Task: estimate the GW (G₀W₀@PBE) result for CdH2O2 (space group P-3m1).
Answer: theoretical minimum direct band gap 3.990 eV

Q: What does GW (G₀W₀@PBE) give for cubic antiperovskite K3BrO (constrained to the K3AuO lattice)?
A: The theoretical bandgap energy is 2.0 eV.

Task: estimate the AM05 result for YB6 (space group Pm-3m) (at 7.5 GPa).
Answer: cell volume per atom 9 Å³/atom

Task: estimate the DFT (PBEsol) result for WHfSi (space group I4mm).
Answer: formation enthalpy -0.3 eV atom⁻¹

Q: What does HSE06@PBE give for sphalerite ZnSe (at 2 GPa)?
A: The theoretical bandgap energy is 2.5 eV.
When ZnSe (F-43m) at ambient pressure is measured, the band gap is 2.8 eV (0 K).

Q: What does DFT (PBEsol) give for AlBN2 (space group P3m1) (-0.75% axial strain in the [1-100] direction)?
A: The incompressibility is 256 GPa.

Q: What does PET-OMAD-S (machine-learned potential) give for Li2PdSb (space group F-43m)?
A: The Hill-averaged shear modulus GH is 26.99 GPa, the VRH-averaged elastic modulus E is 71.85 GPa, the stiffness matrix element C11 is 81.18 GPa, the stiffness matrix element C12 is 65.68 GPa, the stiffness matrix element C44 is 57.91 GPa and the VRH Poisson's ratio is 0.331.

Task: estimate the DFT (PBEsol) result for HfPtSi (space group F-43m).
Answer: cell volume per atom 18 Å³/atom
In the lab, HfPtSi (Pnma) shows a volume of 15.91 Å³/atom (diffraction).

Task: estimate the DFT (PBEsol) result for Al4AsSb3 (space group P-4m2).
Answer: lattice constant a 4.282 Å, lattice constant c 12.06 Å, crystal density 4.116 g/cc and mean nearest-neighbour (NN) spacing 2.603 Å

Task: estimate the GFN1-xTB (tight binding) result for α-Sn (space group Fd-3m) (biaxial ε∥ = -3%, (001) plane).
Answer: cell volume per atom 34 Å³/atom
In the lab, unstrained Sn (Fd-3m) shows a volume of 34.19 Å³/atom (diffraction).

Task: estimate the r2SCAN meta-GGA result for fluorite-type SrF2 (biaxial ε∥ = +1.5%, (110) plane) (remark: doubtful).
Answer: harmonic average of the effective mass of holes over crystal directions 2.271 m0

Q: What does DFT (PBE) give for BaPb3Se4 (space group Pm-3m) (remark: doubtful)?
A: The orientationally averaged electronic relative permittivity εr,∞ is 14.53 and the n∞ (orientational average) is 3.811.